Computed values

## TiZnY2O6 [Pmmn]
r2SCAN+U results
mean atomic volume: 13 Å3/atom

## Cs2TeI6 [Fm-3m]
DFT (PBE) results
calculated energy gap: 1.4 eV
measured: optical gap 1.59 eV (UV-vis reflectance)

## SiB2O5 [P1]
r2SCAN meta-GGA results
mean atomic volume: 14 Å3/atom

## CdPdTb2 [Fm-3m]
DFT (PBE) results
formation enthalpy: -0.6 eV atom⁻¹

## NiLi2F5 [C2/m], element: Ni
PBEsol+U+V (U and V by linear response) results
largest magnetic moment on any atom calculated with PBEsol+U+V: 0.87 μ_B

## CsSbBSe3 [C2/m]
r2SCAN+rVV10 results
crystallographic density Dx: 4.58 g/cm^3
energy above the lowest-energy combination of other phases: 110 meV per atom
cohesive energy: 3.56 eV atom⁻¹

## BaMn2CmO6 [P4/mmm]
r2SCAN+U results
maximum local moment m_max: 6.64 μ_B
magnetic polarization J: 0.00 T
abs(P(EF)): 100 %
min(E_non-FM) − EFM: -5 meV per magnetic atom

## ordered LiMg0.5Cd0.5 [F-43m]
r2SCAN meta-GGA results
formation enthalpy: -0.2 eV atom⁻¹

## NaSi2O5H [P1]
r2SCAN meta-GGA results
formation enthalpy: -2.5 eV atom⁻¹

## Co3Mn2Sc [R-3m]
r2SCAN meta-GGA results
total magnetic moment per atom: 2.0 μB per atom

## Li5OBr3 [Cmmm]
DFT (PBE) results
crystallographic density Dx: 2.88 g/cm^3
energy above the lowest-energy combination of other phases: 96 meV per atom
cohesive energy: 3.27 eV atom⁻¹

## NiCuSr2O4 [P42/mcm]
r2SCAN meta-GGA results
maximum spin polarization of the current over all directions: 19 %
max. AM spin splitting: 0.34 eV
average altermagnetic (AM) splitting of opposite-spin bands: 0.036 eV
energy of the lowest non-altermagnetic order relative to the lowest altermagnetic order: -28.3 meV per magnetic atom